First-principles data

* BiLa2Te2Y (Imm2), uniaxially strained by -1.2% along [001]: HSE06 calculated band gap 0.00 eV
* D022 Pd3Ta (I4/mmm), at 10 GPa: r2SCAN volume 14.7 Å³ per atom [experiment: Pd3Ta (I4/mmm) at ambient pressure: volume 15.01 Å³/atom (diffraction)]
* Ca3Y (Cmmm), at 4 GPa: PBEsol volume 32.1 Å³ per atom
* Ag3AuK4S8Zr2 (C2), uniaxially strained by +1.6% along [001]: PBE0-1/3 calculated smallest direct gap 3.870 eV
* scheelite-type MoO4Sr (I41/a), at 4 GPa: vdW-DF2 calculated band gap 3.48 eV
* S5Se2Sn7 (C2/m): PBEsol volume 24.4 Å³ per atom
* ErFeAl (Amm2): PBE formation energy -0.32 eV per atom
* CdO3Si (R-3): WC elastic constant C33 269.4 GPa, elastic constant C44 44.01 GPa, Poisson's ratio (Hill average) 0.329, longitudinal speed of sound in a polycrystal 6.853 km/s, transverse speed of sound in a polycrystal 3.463 km/s, elastic Debye temperature 528.3 K